DFT results

Crystal; Space group; Case; Functional; Remark; Result; lab value
C40 NbSi2; P6222; -; DFT (PBEsol); -; atomic volume 14.4 A^3/atom; volume 14.60 Å³/atom (diffraction)
trigonal MgZnO2(11-20); P3m1; 8.2-Å-thick slab; CHGNet 0.3.0 (machine-learned potential); -; surface energy per unit area 1.00 J/m2; -
trigonal Al2NP(11-20); P3m1; 8.7-Å-thick slab; r2SCAN+D4; doubtful: it includes the strain energy of another functional's geometry; surface energy per unit area 0.53 J/m2; -
Ag2Cu3Al5; C2/m; -; DFT (PBE); -; electronic density of states near the Fermi level (within about 0.4 eV) 0.227 states/eV per atom; -
orthorhombic TiIrSi2(100); Pmn2_1; 5.9-Å-thick slab; PW91; -; E_vac − E_F 4.49 eV; -
cubic gallium phosphide(110); -; 13.5-Å-thick slab; HSE06@PBE; -; E_vac − E_VBM 5.74 eV; ionisation energy 6.01 eV ((110) face)
trigonal MgCdTe2; P3m1; sulfur substituting for tellurium (site 4 of 6), 1 in every 18 substituted; DFT-LDA; -; "calculated maximum gap around the Fermi energy 0.873 eV; calculated HOMO-LUMO gap 0.873 eV"; -
rhombohedral ScTlSe2; R-3m; -; HSEsol; -; calculated bandgap energy 1.06 eV; -
hexagonal LuAuGe; P6_3mc; -; DFT (r2SCAN); doubtful; electronic density of states near the Fermi level (within about 0.2 eV) 0.102 states/eV per atom; -
orthorhombic HfPtGe2(100); Pmn2_1; 7.6-Å-thick slab; optB86b-vdW; -; electronic density of states near the Fermi level (within about 0.2 eV) 0.563 states/eV per atom; -
monoclinic GeSi5N8; Pm; neutral nitrogen-site vacancy (site 1 of 8), supercell size: 28 atoms; LAK; -; "calculated maximum gap around the Fermi energy 1.494 eV; calculated HOMO-LUMO gap 0.798 eV"; -
cubic NiCuAl; F-43m; -; PET-OMat-S (machine-learned potential); -; ΔH_f -0.08 eV per atom; -
orthorhombic CoNiB; Ima2; -; DFT (PBE); -; "a 4.210 angstrom; lattice constant b 4.973 angstrom; c-axis length 4.977 angstrom; theoretical density 8.188 g/cm³; average nearest-neighbor distance ⟨d_NN⟩ 2.116 angstrom; shortest interatomic distance d_min 2.105 angstrom"; -
orthorhombic hafnium titanate; P2_12_12; -; DFT (PBEsol); -; "a 4.705 angstrom; lattice constant b 5.081 angstrom; c-axis length 5.628 angstrom; theoretical density 7.168 g/cm³; average nearest-neighbor distance ⟨d_NN⟩ 1.960 angstrom; shortest interatomic distance d_min 1.898 angstrom"; HfTiO4 (Pbcn): density 7.21 g/cm³
trigonal Ta6CN2; P312; neutral tantalum-site vacancy, supercell size: 27 atoms; DFT (PBE); -; electronic density of states near the Fermi level (within about 0.4 eV) 0.372 states/eV per atom; -
monoclinic InGa2Al3As6(010); Cm; 18.3-Å-thick slab; WC; -; calculated bandgap energy 0.88 eV; -